{"formula": "Ag1 Nb1 Si2", "sg": "No. 129", "case": "fixed ZrAgSi2 cell", "xc": "PBEsol", "average nearest-neighbour interatomic distance [angstrom]": 2.693, "mean Nb-site bond distance (CN = 8) [angstrom]": 2.747}
{"formula": "WC-type NbN", "sg": "No. 187", "case": "biaxially strained by -0.5% in the (0001) plane", "xc": "LDA", "remark": "without LO-TO splitting", "ω_max(Γ) [cm-1]": 566}
{"formula": "enargite-type Cu3PSe4", "case": "biaxially strained by +0.5% in the (100) plane", "xc": "PBEsol", "total energy per atom referenced to zero strain [meV per atom]": 0.360, "average in-plane normal stress (+ tensile, − compressive) [GPa]": 0.647}
{"formula": "Cd2Hg5Te7", "sg": "R3m", "xc": "PBEsol", "ΔHf [eV per atom]": -0.2}
{"formula": "Co3 Mn1", "sg": "No. 221", "xc": "r²SCAN", "remark": "doubtful", "net magnetic moment μ [μB per atom]": 2.3, "expt.": "Co0.75Mn0.25 (alloy, Fm-3m): saturation moment per atom = 0.5 μB (magnetisation)"}
{"formula": "ordered Ge0.75Si0.25", "sg": "No. 156", "case": "+3.6% [11-20] uniaxial strain", "xc": "PBEsol", "mean transverse strain ε_trans [%]": -0.735}
{"formula": "NaSbF4", "sg": "R-3m", "xc": "PET-MAD-S 1.6+D3(BJ) (machine-learned potential)", "remark": "without LO-TO splitting", "ω_max(Γ) [cm-1]": 439}
{"formula": "Mo2 S2 Se1 Te1", "case": "atomically thin sheet", "xc": "r²SCAN", "remark": "doubtful", "ionization energy [eV]": 4.9}
{"formula": "ordered Mg0.5Zn0.5O", "sg": "No. 8", "case": "biaxially strained by +2% in the (010) plane", "xc": "HSE06@PBE", "theoretical Eg [eV]": 3.4, "expt.": "Mg0.5Zn0.5O (alloy, P63mc): band gap = 4.5 eV (film)"}
{"formula": "BaSrZr2O6", "sg": "P4/mmm", "xc": "PBE", "ΔHf [eV per atom]": -3.3}
{"formula": "1T-TiSe2", "case": "P = 1.5 GPa", "xc": "PBE+D3(BJ)", "N(E) within ~0.2 eV of EF [states/eV per atom]": 0.315, "average Fermi velocity [10⁵ m/s]": 4.422, "isotropically averaged Drude plasma energy [eV]": 3.039, "in-plane Drude plasma frequency [eV]": 3.330, "intraband plasma frequency ωp (E ∥ c) [eV]": 2.349, "mean ρ0 × λ over crystal directions [10⁻¹⁶ Ω m²]": 27.28, "expt.": "TiSe2 (P-3m1) at ambient pressure: plasma energy = 0.992 eV (single crystal, in the basal plane, 300 K, Drude-Lorentz fit to infrared reflectance)"}
{"formula": "Ga1 In1 N4 Sc2", "sg": "No. 111", "xc": "PBE", "remark": "without LO-TO splitting", "ω_max(Γ) [cm-1]": 620}
{"formula": "Cu2 F1 P1", "sg": "No. 115", "xc": "r²SCAN+D3(BJ)", "theoretical Eg [eV]": 0.0}
{"formula": "Al1 N2 Ti1", "sg": "No. 123", "xc": "r²SCAN", "N(E) within ~0.2 eV of EF [states/eV per atom]": 0.249, "average Fermi velocity [10⁵ m/s]": 6.681, "VRH shear modulus G [GPa]": 201.8, "VRH Young's modulus [GPa]": 487.6, "C11 [GPa]": 593.0, "C12 [GPa]": 101.8, "expt.": "Ti0.5Al0.5N (alloy): Young's modulus = 450 GPa (film, approximate, sputtered coating, residual stress -1.5 GPa)"}
{"formula": "cubic SrTiO3", "sg": "Pm-3m", "xc": "PBE", "volume per atom [Å³ per atom]": 12, "expt.": "volume = 11.91 Å³/atom (diffraction)"}
{"formula": "SnO2", "sg": "P3221", "xc": "r²SCAN+D3(BJ)", "theoretical direct band gap [eV]": 2.406, "expt.": "SnO2 (P42/mnm): band gap = 3.6 eV (bulk)"}
{"formula": "rock salt AgI", "xc": "GW (G0W0 from PBE)", "theoretical direct band gap [eV]": 3.589, "expt.": "AgI (wurtzite, P63mc): band gap = 2.8 eV (300 K)"}
{"formula": "Ag3 Au2 In5 Sn2", "sg": "No. 8", "case": "biaxially strained by +2% in the (001) plane, cell otherwise fixed", "xc": "PBEsol", "average nearest-neighbour interatomic distance [angstrom]": 2.872, "minimum first-shell distance around Sn [angstrom]": 2.907, "distance from tin to the furthest atom in its first coordination sphere [angstrom]": 3.594}
{"formula": "GeBi2Te4", "case": "sheet", "xc": "PET-OMat-S (machine-learned potential)", "remark": "without LO-TO splitting", "ω_max(Γ) [cm-1]": 149}
{"formula": "SnGeTi2O8", "sg": "P3", "case": "at 3 GPa", "xc": "r²SCAN", "electron band mass [m_0]": 1.35}
{"formula": "Hf2 O8 Ta1 Ti1", "sg": "No. 3", "xc": "PBEsol", "ΔHf [eV per atom]": -3.3}
{"formula": "N4 Pb1 Si2", "sg": "No. 122", "xc": "GFN1-xTB (tight binding)", "remark": "doubtful", "harmonic mean of the directional hole effective masses [m_0]": 1.887}
{"formula": "zircon-type ScPO4", "xc": "PBE0+D3(BJ)-ATM", "theoretical Eg [eV]": 7.4, "expt.": "optical gap = 7.0 eV (single crystal, excitonic)"}
{"formula": "Mg2 O6 Si1 Ti1", "sg": "No. 146", "xc": "SevenNet-0 (machine-learned potential)", "VRH shear modulus G [GPa]": 83.36, "VRH Young's modulus [GPa]": 214.6, "C11 [GPa]": 319.9, "C12 [GPa]": 138.8, "C13 [GPa]": 82.96, "C33 [GPa]": 278.2}